[r²SCAN+rVV10] MgTe (F-43m): K_0 = 39 GPa
[r²SCAN] SrPt4Ge2 (P4_2/mnm, #136): K_0 = 159 GPa
[r²SCAN] ZrV6P4 (P-6m2, #187): K_0 = 180 GPa
[r²SCAN] Ca2AlVO5 (Ima2, #46): K_0 = 146 GPa
[r²SCAN+rVV10] alpha-SnO: K_0 = 46 GPa; vs experiment: bulk modulus = 35 GPa (powder, energy-dispersive X-ray diffraction under pressure)
[PBEsol] rock-salt ScS: K_0 = 111 GPa
[r²SCAN] FeGaAl (I4mm, #107): K_0 = 123 GPa
[r²SCAN] Tm5Ir19P12 (P-62m, #189): K_0 = 224 GPa
[r²SCAN+U] MgCrF6 (R-3): K_0 = 28 GPa
[r²SCAN] Ti2V2C3 (C2/m): K_0 = 214 GPa
[r²SCAN] MnNi4Ga3 (P4/mmm, #123): K_0 = 169 GPa
[r²SCAN] Mn3Al4 (Immm): K_0 = 73 GPa
[r²SCAN] Ni7GaAs2 (I4/mmm, #139): K_0 = 181 GPa
[r²SCAN] NaSbTeO6 (P-31c): K_0 = 67 GPa
[r²SCAN] ordered CaSe0.2S0.8 (I4/mmm, #139): K_0 = 59 GPa
[r²SCAN+rVV10] Sr2IrO5 (Pnma, #62): K_0 = 106 GPa
[r²SCAN+U] ZnW2O6 (Pmn2_1, #31): K_0 = 159 GPa
[r²SCAN] LiV2N3 (P63/mcm): K_0 = 247 GPa
[r²SCAN] V3P (P4_2/n, #86): K_0 = 214 GPa
[r²SCAN] BaFe2P2 (I4/mmm, #139): K_0 = 63 GPa
[r²SCAN+rVV10] BaZr(BO3)2 (R-3c): K_0 = 102 GPa
[r²SCAN+U] TlCr3O8 (C2/m, #12): K_0 = 36 GPa
[r²SCAN] LiSCN (Pnma, #62): K_0 = 23 GPa
[r²SCAN+rVV10] CaMgS2 (R-3m, #166): K_0 = 72 GPa